Within r²SCAN, Co₅In₃ (Im3̄m, #229) is found to have a volume of 14.1 Å³ per atom.
In experiments on unstrained WSe2 (P63/mmc), the highest zone-centre phonon is 310 cm⁻¹ (resonant Raman scattering). Within r2SCAN+D3(BJ), 2H-WSe₂ (uniaxial [0001] strain of -1%) (remark: without LO-TO splitting) is found to have a highest zone-center phonon frequency of 312 cm⁻¹.
Within SCAN+rVV10, CaPtSiGe2 (I4mm) (+2.4% biaxial strain in the (110) plane, other dimensions held) is found to have a density of states within about 0.2 eV of the Fermi level of 0.310 states/eV per atom, an energy relative to the unstrained cell of 14.54 meV/atom and a mean in-plane stress, positive in tension of 5.122 GPa.
Within PBEsol, TaTi₂Ru₃ (P4/mmm, #123) is found to have a lowest optical phonon at the zone centre (negative if imaginary) of 94.69 cm⁻¹.
WCu₄ (I4/m, #87) was studied in MACE-MPA-0 (machine-learned potential) (remark: doubtful: it relaxed to a cell whose proportions differ from the given one's by over 8%), where its volume equals 12.7 Å³ per atom.
Ti₂VPd (P4₂/mmc, #131) was studied in PBEsol (remark: without LO-TO splitting), where its highest zone-center phonon frequency equals 331 cm⁻¹.
Within PET-OMAD-S (machine-learned potential), TaVSi₂ (P2/m, #10) is found to have a bulk modulus of 172 GPa.
Ti3Au (I4/mmm) was studied in r²SCAN, where its density equals 8.481 g/cm³, its mean distance to the nearest neighbour equals 2.770 Å, its lattice constant a equals 3.917 Å, its lattice constant c equals 8.693 Å and its mean distance from the Au site to its 12 nearest neighbours equals 2.874 Å.
Experimentally, Al2Y (Fd-3m) has a formation enthalpy of -160 kJ/mol (give or take 0.026, at 298 K, by high-temperature Calvet calorimetry). Al2Y (I4/mmm) was studied in LDA, where its formation energy equals -0.29 eV per atom.
Within r2SCAN+rVV10, PdGeS4 (P2/m) is found to have a lattice constant a of 5.964 Å, a lattice constant b of 3.447 Å, a lattice constant c of 6.062 Å, a density of 4.321 g/cm³, a mean distance to the nearest neighbour of 2.378 Å and a β of the conventional cell of 108.6 °.
Within PBEsol, SrMgIn₃ (I4̄m2, #119) is found to have a density of states within about 0.2 eV of the Fermi level of 0.266 states/eV per atom, a Drude plasma energy (mean over directions) of 4.240 eV, a Drude plasma energy (in the basal plane) of 4.700 eV, a Drude plasma energy (along c) of 3.123 eV, a resistivity times mean free path, ρλ (mean over directions) of 23.94 10⁻¹⁶ Ω m² and a resistivity times mean free path, ρλ (in the basal plane) of 19.86 10⁻¹⁶ Ω m².
AgAu₂In (P4/mmm, #123) was studied in PBEsol (remark: without LO-TO splitting), where its highest zone-center phonon frequency equals 148 cm⁻¹.
Ga₃Al₃Sb₄As₂ (P3m1, #156) was studied in PBEsol, where its elastic Debye temperature equals 290.3 K.
Within HSE06, SrLaAg2Sb2 (P-3m1) is found to have a formation energy of -0.87 eV per atom.
LiBa₄CuC₂O₁₀ (I4̄2m, #121) (uniaxial ε_[100] = +1.5%, ε⊥ = 0) was studied in PET-OMAD-S+D3(BJ) (machine-learned potential), where its energy relative to the unstrained cell equals 1.429 meV/atom and its uniaxial stress, positive in tension equals 2.204 GPa.
Within LDA, AlInGaBAs₄ (Pm, #6) (under an applied pressure of 6 GPa) is found to have a volume of 19.5 Å³ per atom.
Sc₃MgAg₂ (P4/mmm, #123) was studied in r2SCAN+SOC, where its formation energy equals -0.21 eV per atom.
Cs5H3F2 (C2/m) (+1.2% biaxial strain in the (001) plane) was studied in HSE06, where its calculated smallest direct gap equals 3.905 eV.
Within HSE06, HfWSi (P4/nmm, #129) is found to have a calculated band gap of 0.00 eV.
Within r²SCAN, LaScPt2Zn (I-4m2) (+3% biaxial strain in the (001) plane, other dimensions held) is found to have a mean distance to the nearest neighbour of 2.834 Å, a shortest distance from Zn to its first shell of neighbours of 2.721 Å and a longest distance from Zn to its first shell of neighbours of 2.981 Å.
Within r²SCAN, VMn2 (C2/m) (remark: doubtful) is found to have a lowest optical phonon at the zone centre (negative if imaginary) of 114.9 cm⁻¹.
Within B3LYP, SrSnTeO₆ (P312, #149) is found to have a calculated band gap of 4.82 eV.
CaLa₂SiO₆ (R3̄, #148) was studied in PBEsol (remark: doubtful), where its mean electron effective mass equals 3.11 electron masses.
Within MACE-MPA-0 (machine-learned potential), ScCuOS (R-3m) (remark: without LO-TO splitting) is found to have a highest zone-center phonon frequency of 431 cm⁻¹.
Cd₄Zn₃S₆Se (R3m, #160) (under an applied pressure of 2 GPa) was studied in r2SCAN0, where its calculated smallest direct gap equals 2.771 eV.
Experimentally, AgInTe2 (I-42d) has a formation enthalpy of -123 kJ/mol. AgInTe₂ (P3m1, #156) was studied in r²SCAN, where its formation energy equals -0.30 eV per atom.
Within HSE06, Ca₂AuBi (Fm3̄m, #225) (remark: doubtful: the gap is so narrow that the bands may be crossed or inverted) is found to have a calculated smallest direct gap of 0.068 eV.
AlBP₂ (P4̄m2, #115) was studied in PBEsol+D3(BJ), where its volume equals 15.4 Å³ per atom.
RbKSb₂S₄ (C2, #5) was studied in PBEsol, where its formation energy equals -0.75 eV per atom.
Within SevenNet-0 (machine-learned potential), YScGa2 (Amm2) is found to have a formation energy of -0.64 eV per atom.
Within r²SCAN, Y₂Ag₃ (I4/mmm, #139) is found to have a formation energy of -0.31 eV per atom.
Within r²SCAN, SrIrZn₂ (R3m, #160) is found to have a density of states within about 0.2 eV of the Fermi level of 0.465 states/eV per atom and a mean Fermi velocity of 4.414 10⁵ m/s.